| Crystal | Space group | Case | experimental value | Theory | Remark | Highest phonon wavenumber at q = 0 (without LO–TO splitting) [cm⁻¹] |
|---|---|---|---|---|---|---|
| K3ScCl6 | R-3 | - | - | r²SCAN | without LO-TO splitting | 287 |
| gamma-TaNO | - | biaxial ε∥ = -2.4%, (100) plane | unstrained TaNO (P21/c): highest zone-centre phonon = 835 cm⁻¹ (powder, Raman at ambient conditions) | PBEsol | without LO-TO splitting | 958 |
| Ru2C | Pnnm, orthorhombic | - | - | r²SCAN | without LO-TO splitting | 608 |
| high-pressure clinoenstatite (magnesium metasilicate) | - | at p = 8 GPa | MgSiO3 (R-3) at ambient pressure: highest zone-centre phonon = 802 cm⁻¹ (powder, 293 K, Raman spectroscopy) | rigid-ion Morse (force field) | without LO-TO splitting | 972 |
| Na6B2AsP3 | R3, rhombohedral | - | - | r²SCAN | without LO-TO splitting | 1104 |
| ilmenite-type LN | R-3, rhombohedral | [1-100]–[11-20] shear strain: +1.5% | unstrained LiNbO3 (R-3): highest zone-centre phonon = 738 cm⁻¹ (powder, Raman scattering) | r²SCAN | without LO-TO splitting | 790 |
| CuIrTi | Cmcm, orthorhombic | - | - | PET-OMAD-S (machine-learned potential) | without LO-TO splitting | 276 |
| AuNaTe | F-43m, cubic | - | - | PET-MAD-S 1.6 (machine-learned potential) | without LO-TO splitting | 179 |
| Mg7Se2Te5 | R3m, rhombohedral | - | - | r²SCAN | without LO-TO splitting | 317 |
| Rh2CdHg3 | Cmmm | - | - | PBEsol | without LO-TO splitting | 168 |
| InCuGeS4 | I-4, tetragonal | biaxial ε∥ = +1%, (100) plane | - | r²SCAN | without LO-TO splitting | 378 |
| CoMo2Ti3 | P4/mmm, tetragonal | - | - | EAM (force field) | without LO-TO splitting | 260 |
| BeGaAlTe4 | I-4 | -0.8% biaxial strain in the (001) plane | - | PET-MAD-S 1.6+D3(BJ) (machine-learned potential) | without LO-TO splitting | 455 |
| tantalum ditelluride | R3m, rhombohedral | - | - | rVV10 | without LO-TO splitting | 187 |
| digallium triselenide | I4_1md, tetragonal | - | - | SOGGA | without LO-TO splitting | 304 |
| hexagonal lanthana | P-3m1, trigonal | +1.5% [1-100] uniaxial strain, lateral dimensions fixed | unstrained La2O3 (P-3m1): highest zone-centre phonon = 408 cm⁻¹ (single crystal, Raman spectroscopy) | r²SCAN | without LO-TO splitting | 436 |
| Ba3Ga3Ge2SbO14 | P321 | - | - | PBEsol | without LO-TO splitting | 795 |
| KBiTe2 | R3m | at 3 GPa | - | PBEsol | without LO-TO splitting | 149 |
| Al2ZnPdSr | I4mm, tetragonal | - | - | HSE06 | without LO-TO splitting | 267 |
| SnV3N | Pm-3m, cubic | - | - | PBEsol | without LO-TO splitting | 637 |
| B2 ZnY | - | at p = 1 GPa | - | PBEsol | without LO-TO splitting | 150 |
| PtRh | P4/nmm, tetragonal | - | - | PBEsol | without LO-TO splitting | 240 |
| PbRuTaLi | F-43m, cubic | - | - | PBEsol | without LO-TO splitting | 396 |
| Rh2CuAl | Fm-3m | - | - | LDA | without LO-TO splitting | 317 |
| cobalt hexafluorozirconate | R-3, rhombohedral | at p = 3 GPa | - | r²SCAN | without LO-TO splitting | 624 |
| CaGeF6 | R-3 | - | - | PBEsol | without LO-TO splitting | 632 |
| GaZn2Ti3 | P4/mmm, tetragonal | biaxial ε∥ = +1.5%, (001) plane | - | r²SCAN | without LO-TO splitting | 256 |
| Al2NiMo | Fm-3m, cubic | - | - | AM05 | without LO-TO splitting | 336 |
| In4NPAs2 | P-42m, tetragonal | - | - | LDA | without LO-TO splitting | 433 |
| Ge2Sb2Se5 | R3m, rhombohedral | - | - | r²SCAN+rVV10 | without LO-TO splitting | 223 |
| Ga3Al3InP4Sb3 | Cm, monoclinic | biaxial ε∥ = -1.5%, (001) plane | - | PBEsol | without LO-TO splitting | 432 |
| MgHfAu2 | Fm-3m | on the lattice of MgHfPd2 | - | AM05 | without LO-TO splitting | 283 |